With DFT-PBEsol, we obtain for a (001)-oriented slab of ZrTi<sub>3</sub>Nb<sub>3</sub> (film thickness ~15 Å, plane indexed on the ordered lattice, Sc replacing the outermost Zr atoms) a near-Fermi-level density of states (DOS, window half-width ≈ 0.2 eV) of 1.451 states/eV per atom.

Calculations on Rb substituting for Sr in scheelite-type SrMoO4 (I41/a) (1 in 4) with AM05 yield a calculated largest eigenvalue gap in the neighborhood of the Fermi level of 3.645 eV and a calculated electronic gap between occupied and empty levels of 0.000 eV.

With DFT (r2SCAN), we obtain for a neutral vacancy on the Pt sublattice (next to 2 Ni, 8 Pt and 2 Zn) in Pt<sub>6</sub>NiZn<sub>2</sub> (Fmmm, no. 69) (simulation box of 27 atoms) an electron spin polarization in an energy window around E<sub>F</sub> of -20.23 % and a largest single-site spin moment (m<sub>max</sub>) of 1.094 μB.

Calculations on a Ga dopant on an In site in a sheet of InSiTe<sub>3</sub> (substitution level 1/6) with DFT (r2SCAN) yield a valence band maximum below the vacuum level of 5.50 eV.

Calculations on the (0001) facet of IrAl<sub>3</sub> (P6<sub>3</sub>/mmc, no. 194) (3.9 Å thick film) with DFT-PBEsol yield a near-Fermi-level density of states (DOS, window half-width ≈ 0.2 eV) of 1.525 states/eV per atom.

Calculations on Co substituting for Al in chalcopyrite AgAlSe2 (I-42d) (25% Co) with r2SCAN+rVV10 (remark: doubtful) yield a total spin magnetic moment of the cell of 2.085 μB.

Calculations on a neutral Pd vacancy (site 5 of 5) in WPd12In3 (P4/mmm) (32-atom cell, from the pure elements) with rev-vdW-DF2 (remark: doubtful: it includes the strain energy of another functional's geometry) yield an E<sub>form</sub> of 1.16 eV.

Calculations on TaNb<sub>4</sub>Si<sub>3</sub> (C2/c, no. 15) with hybrid DFT (HSE06) yield a near-Fermi-level density of states (DOS, window half-width ≈ 0.4 eV) of 0.404 states/eV per atom.

Calculations on the (11-20) facet of InAlAsSb (P3m1, no. 156) (6.5 Å thick film) with DFT-PBEsol yield an electron affinity (EA) of 4.49 eV.

With DFT-PBEsol, we obtain for Ni9Al2Si (P4/mmm) a near-Fermi-level density of states (DOS, window half-width ≈ 0.4 eV) of 0.990 states/eV per atom.

Calculations on a Bi dopant on an As site (site 2 of 2) in orpiment (As<sub>2</sub>S<sub>3</sub>) (substitution level 1/16) with DD-PBE0 yield a calculated largest eigenvalue gap in the neighborhood of the Fermi level of 2.575 eV and a calculated electronic gap between occupied and empty levels of 2.575 eV. When undoped As2S3 (monoclinic alpha (orpiment), P21/c) is measured, the band gap is 2.7 eV (optical absorption).

Calculations on a neutral vacancy on the Se sublattice (next to 3 Ca, 2 Ge and 1 Sn) in Ca<sub>2</sub>SnGeSe<sub>4</sub> (P2/m, no. 10) (relative to the pure elements, supercell of 32 atoms) with hybrid DFT (HSE06) (remark: doubtful: it includes the strain energy of another functional's geometry) yield an E<sub>form</sub> of 2.95 eV.

With PET-OMat-S (machine-learned potential), we obtain for the (100) facet of Na<sub>2</sub>Fe<sub>2</sub>OSe<sub>2</sub> (I4/mmm, no. 139) (4.0 Å thick film) a specific surface energy of 0.53 J/m2.

Calculations on a Pd dopant on a Co site in VIrCoGa (F-43m, no. 216) (substitution level 1/8) with DFT-PBEsol yield a near-Fermi-level density of states (DOS, window half-width ≈ 0.4 eV) of 0.713 states/eV per atom, an electron spin polarization in an energy window around E<sub>F</sub> of 44.43 %, a total spin magnetic moment of the cell of 16.62 μB and a largest single-site spin moment (m<sub>max</sub>) of 1.395 μB.

Calculations on neutral antisite As on the In sublattice in InAl<sub>3</sub>As<sub>3</sub>Sb (P3m1, no. 156) (relative to the pure elements, supercell of 32 atoms) with hybrid DFT (HSE06) yield an E<sub>form</sub> of 1.91 eV.

Calculations on a sheet of AsS2 (C2) (3 layers) with HISS yield a calculated direct gap E<sub>g</sub>,dir of 3.614 eV and a harmonic mean of the directional hole effective masses of 0.581 m0.

Calculations on a neutral vacancy on the Ge sublattice (site 6 of 6) in SnSi<sub>2</sub>Ge<sub>3</sub> (Pmm2, no. 25) (relative to the pure elements, supercell of 24 atoms) with SOGGA11 (remark: doubtful: it includes the strain energy of another functional's geometry) yield an E<sub>form</sub> of 2.19 eV.

With hybrid DFT (HSE06), we obtain for Y<sub>5</sub>Pd<sub>4</sub>In (P4/mmm, no. 123) (remark: doubtful: it includes the strain energy of another functional's geometry) a ΔH<sub>f</sub> of -0.95 eV per atom.

With DFT (r2SCAN), we obtain for a neutral vacancy on the Zn sublattice (site 5 of 5) in MgZn<sub>5</sub>S<sub>4</sub>Se<sub>2</sub> (P3m1, no. 156) (simulation box of 36 atoms) (remark: doubtful: the moment doesn't fit the electron count, so bands are partly filled on this k-mesh) a total spin magnetic moment of the cell of 1.752 μB and a largest single-site spin moment (m<sub>max</sub>) of 0.285 μB.

Calculations on the (110) surface of TiVO4 (Pmma) (7.9 Å film) with DFT-PBEsol yield a specific surface energy of 1.03 J/m2.

With HSEsol, we obtain for the (010) facet of FeNi<sub>5</sub> (Cmmm, no. 65) (10.4 Å thick film) (remark: doubtful: the run may have ended in a false, metastable or unconverged electronic or spin state) a near-Fermi-level density of states (DOS, window half-width ≈ 0.2 eV) of 0.331 states/eV per atom, an electron spin polarization in an energy window around E<sub>F</sub> of -18.50 % and a largest single-site spin moment (m<sub>max</sub>) of 3.398 μB.

Calculations on LiMg<sub>3</sub>W<sub>2</sub>Pd<sub>18</sub> (I4mm, no. 107) with DFT (r2SCAN) yield a ΔH<sub>f</sub> of -0.31 eV per atom.

With MACE-MPA-0 (machine-learned potential), we obtain for a neutral Pd vacancy (site 2 of 4) in FePd9Ag2 (P4/mmm) (24-atom cell, from the pure elements) an E<sub>form</sub> of 1.09 eV.

Calculations on a neutral vacancy on the F sublattice (site 6 of 6) in BaVSnF<sub>6</sub> (P1, no. 1) (simulation box of 27 atoms) with HISS (remark: doubtful) yield a calculated largest eigenvalue gap in the neighborhood of the Fermi level of 1.162 eV.

With vdW-DF-cx, we obtain for Ge<sub>2</sub>SnCl<sub>8</sub> (C2/m, no. 12) a calculated VBM–CBM gap of 1.57 eV.

With HSE12, we obtain for Li<sub>2</sub>LaBiSe<sub>4</sub> (P2/m, no. 10) a calculated largest eigenvalue gap in the neighborhood of the Fermi level of 2.175 eV and a calculated electronic gap between occupied and empty levels of 2.175 eV.

With DFT-PBEsol, we obtain for an Al dopant on a Sn site in Mn<sub>3</sub>SnGe<sub>2</sub> (P6/mmm, no. 191) (substitution level 1/6) a near-Fermi-level density of states (DOS, window half-width ≈ 0.4 eV) of 0.671 states/eV per atom, an electron spin polarization in an energy window around E<sub>F</sub> of -1.46 %, a total spin magnetic moment of the cell of 34.25 μB and a largest single-site spin moment (m<sub>max</sub>) of 2.097 μB.

With r2SCAN+rVV10, we obtain for the (001) facet of CaNiIn<sub>2</sub> (Cmcm, no. 63) (11.3 Å thick film) (remark: doubtful: it includes the strain energy of another functional's geometry) a specific surface energy of 1.35 J/m2.

With BEEF-vdW, we obtain for a neutral vacancy on the Co sublattice in orthorhombic La<sub>2</sub>CoO<sub>4</sub> (relative to the pure elements, supercell of 28 atoms) (remark: doubtful: it includes the strain energy of another functional's geometry) an E<sub>form</sub> of -0.49 eV.

With MACE-MPA-0 (machine-learned potential), we obtain for a neutral P-on-Se antisite (site 1 of 2) in Sc4PSe2S (P2/m) (32-atom cell, from the pure elements) an E<sub>form</sub> of 0.16 eV.

With DFT (r2SCAN), we obtain for an Al dopant on a Si site in YCuSi (P6<sub>3</sub>/mmc, no. 194) (substitution level 1/8) a near-Fermi-level density of states (DOS, window half-width ≈ 0.4 eV) of 0.406 states/eV per atom.

Calculations on YMg15C16N32 (R-3m) with DFT-PBEsol yield a calculated largest eigenvalue gap in the neighborhood of the Fermi level of 3.403 eV and a calculated electronic gap between occupied and empty levels of 0.000 eV.